{"formula": "LiCl", "sg": "I4/mmm", "experimental value": "LiCl (Fm-3m): highest zone-centre phonon 201 cm⁻¹ (film, far-infrared transmission)", "xc": "LDA", "remark": "without LO-TO splitting", "highest zone-center phonon frequency [cm-1]": 295}